- AuSbSn in P2_13, no. 198, under biaxial strain of +3% in the (001) plane: MS1 N(E) within ~0.4 eV of EF 0.429 states/eV per atom
- HfTi2Ga4 in Immm, at 16 GPa: DFT-r2SCAN maximum first-shell Hf–neighbour separation r_max 3.038 angstrom, relative volume change -9.815 %
- CuGa2Y4Zn in R-3m, no. 166: DFT-r2SCAN N(E) within ~0.2 eV of EF 0.678 states/eV per atom
- Pb3SnS4 in Cmmm: DFT-r2SCAN B0 58 GPa
- Cr8Hf2NbTa in P-4m2, no. 115: DFT-PBEsol average volume per atom 13.9 Å^3/atom
- Al2Cu2Rh in P4/m, no. 83, under biaxial strain of -1% in the (001) plane: mBEEF (remark: doubtful: it relaxed to a cell whose proportions differ from the given one's by over 8%) average volume per atom 12.6 Å^3/atom
- AuBi4CuIn2 in P3m1, no. 156, under biaxial strain of -0.5% in the (0001) plane: PET-OMat-S (machine-learned potential) average volume per atom 28.4 Å^3/atom
- Au2Pd4Sn3 in P-1: DFT-r2SCAN (remark: doubtful: it includes the strain energy of another functional's geometry) E_form -0.28 eV/atom
- Fe2Pt5Zn in I4/mmm, spins ferromagnetic: DFT-PBEsol magnetization M 0.80 μ_B/atom
- TiRuNi3Al3 in Amm2: SevenNet-l3i5 (machine-learned potential) Hill-averaged shear modulus GH 42.00 GPa, modulus of elasticity (Hill average) 115.7 GPa, ν (Hill average) 0.377, speed of sound (longitudinal, polycrystalline) 5.706 km/s, vt (polycrystal) 2.536 km/s, elastic Debye temperature θD 363.2 K
- CoLaPb2 in Cmcm, no. 63: DFT-PBEsol average volume per atom 24.5 Å^3/atom
- LaNiSiSn in Cmcm, no. 63: SevenNet-0 (machine-learned potential) average volume per atom 20.7 Å^3/atom
- wolframite-type gallium tantalate: SCAN+rVV10 calculated min. direct gap 4.251 eV
- Ti6TeS in Amm2, Amm2 order with 0% unlike pairs: MS1 calculated band gap 0.00 eV
- F2S2W in Cmcm, no. 63: r²SCANh calculated band gap 2.03 eV
- Au5Ni4 in I4/mmm, no. 139, same cell size and shape as Pd4Au5: DFT-r2SCAN magnetization M 0.30 μ_B/atom
- BiCl6Cs2Li in Fm-3m, no. 225: DFT-r2SCAN average volume per atom 29.8 Å^3/atom
- Ga2NiRh3 in P-3m1, no. 164, -1% axial strain in the [1-100] direction: DFT-r2SCAN average volume per atom 13.1 Å^3/atom
- AsO16P3Sc2V2 in Cm, no. 8, antiferromagnetic order between adjacent (001) planes: DFT-PBEsol largest on-site spin moment 1.431 μ_B, relative energy vs. FM start -9.06 meV per V atom
- CdCuO4Zn2 in P3m1, no. 156: MACE-MPA-0 (machine-learned potential) E_form -1.15 eV/atom
- Co2Ni3Si10 in Immm, no. 71, +2.4% biaxial strain in (001), no Poisson relaxation: revTPSS N(E) within ~0.4 eV of EF 0.200 states/eV per atom
- MgMnRu2 in R-3m, +3% biaxial strain in the (0001) plane, other dimensions held: DFT-HSE06 magnetization M 0.35 μ_B/atom
- CFe2RuZn in P4/mmm, no. 123: MACE-MPA-0 (machine-learned potential) B0 188 GPa
- hafnium disulfide in Fd-3m, no. 227: HSE06+D3 calculated band gap 1.33 eV [lab value: HfS2 (1T layered, P-3m1): band gap 2.0 eV]
- BiGaIr2Nb2 in I-42d, no. 122: r²SCAN+rVV10 (remark: doubtful) electron effective mass m* 0.27 m_0
- Ti6Al2O in Fm-3m: MS-B86bl E_form -0.82 eV/atom
- Fe3Pd3Pt2 in P-4m2, no. 115, under biaxial strain of +3% in the (001) plane: EAM (force field) average volume per atom 13.5 Å^3/atom
- Co2Fe6NiPt3 in Amm2, no. 38, +2.25% biaxial strain in (100), no Poisson relaxation: DFT-PBEsol average nearest-neighbour interatomic distance 2.530 angstrom, shortest Fe–X distance (X in the first shell) 2.448 angstrom, maximum first-shell Fe–neighbour separation r_max 2.919 angstrom
- Ge3Li4Sr in P4/mmm, no. 123: DFT-PBEsol N(E) within ~0.2 eV of EF 0.444 states/eV per atom
- Ba2CdMg4Ni2Zn in P4mm, no. 99, same cell size and shape as Ba2Mg4Au2ZnCd: DFT-HSE06 (remark: doubtful) N(E) within ~0.4 eV of EF 0.584 states/eV per atom
- double perovskite Ba2LuO6Ru, starting from the P-1 structure: DFT-PBEsol (remark: not the ground state) average volume per atom 13.9 Å^3/atom [lab value: volume 14.15 Å³/atom (diffraction)]
- CuAu-ordered CuInS2 in P-4m2, +0.8% biaxial strain in the (001) plane: evGW0@r²SCAN calculated min. direct gap 0.514 eV, median energy of optical excitations 4.859 eV [lab value: unstrained CuInS2 (chalcopyrite, I-42d): band gap 1.5 eV]